Computed values

We ran r2SCAN+rVV10 with HSE06 band edges on hexagonal Ti5Si3(10-10) on a monoclinic ScNbO4(110) substrate (remark: this method failed a lab check: a barrier's change between two metals on one substrate) and found that its barrier height ΦBn is 0.602 eV and its barrier height ΦBp is 4.53 eV.
When the Cu(111)/β-YF3-type YF3(010) interface is calculated with r2SCAN+rVV10, the metal–substrate distance is 2.44 angstrom.
When tetragonal Sr3Cu2Sc2O5S2 (I4/mmm) is calculated with r2SCAN, the atomic volume is 15.3 Å^3/atom. In experiments on it, the volume is 15.42 Å³/atom (diffraction).
When the amorphous HfO2–Tc3Ru interface is calculated with r2SCAN (remark: a learned potential made the glass; this method failed a lab check: effective work function on HfO₂), the Φm,eff is 4.17 eV.